DFT results

We ran GGA-PBE on HfZrSi2O8 [C222] and found that its V/N is 12 Å³ per atom.
We ran PET-OMat-S (machine-learned potential) on Li2IrWO6 [R-3] and found that its lowest q = 0 optical phonon frequency ν_opt (minus sign if imaginary) is 103.6 1/cm.
When Li6AsO5Cl [F-43m] (+0.75% biaxial strain in the (001) plane) is calculated with HSE06@PBE, the theoretical E_gap is 5.6 eV.
We ran r²SCAN on B1 HfN and found that its average DOS within approximately ±0.2 eV of the Fermi level is 0.289 states/eV per atom.
When zinc-blende AlAs [No. 216] is calculated with RPBE+D4 (remark: without LO-TO splitting), the highest phonon wavenumber at q = 0 (without LO–TO splitting) is 368 1/cm. In experiments on it, the highest zone-centre phonon is 363 cm⁻¹ (zinc blende, Raman).
When stannite Cu2HgSe4Sn [No. 121] is calculated with PET-OMAD-S+D3(BJ) (machine-learned potential), the formation energy per atom is -0.2 eV per atom.
When S2Ti [No. 164] (on the lattice of SnS2) is calculated with HSE06 (remark: doubtful: the step to a band edge, which was taken from another method's bands, may not hold here), the theoretical direct gap E_g,dir is 1.048 eV.
When CHf [No. 156] is calculated with optB88-vdW, the average DOS within approximately ±0.2 eV of the Fermi level is 0.339 states/eV per atom.
When ScCu2InO4 [C2/m] (+3.6% biaxial strain in the (100) plane) is calculated with SevenNet-0 (machine-learned potential), the strain-induced change in total energy is 19.92 meV/atom and the half-trace of the in-plane stress tensor (compression negative) is 6.182 GPa.
We ran HSE06@PBE on galena (PbS) (started as rocksalt) and found that its theoretical E_gap is 0.7 eV. In experiments on PbS (Fm-3m), the band gap is 0.41 eV (bulk).
When MoTiC2 [P63mc] (at 6 GPa) is calculated with GGA-PBE (remark: doubtful: the k-mesh, or the interpolation on it, may be too coarse), the D(E_F) is 0.498 states/eV per atom.
We ran PET-OMat-S (machine-learned potential) on AgCd3CoNi3 [No. 99] and found that its incompressibility is 93 GPa.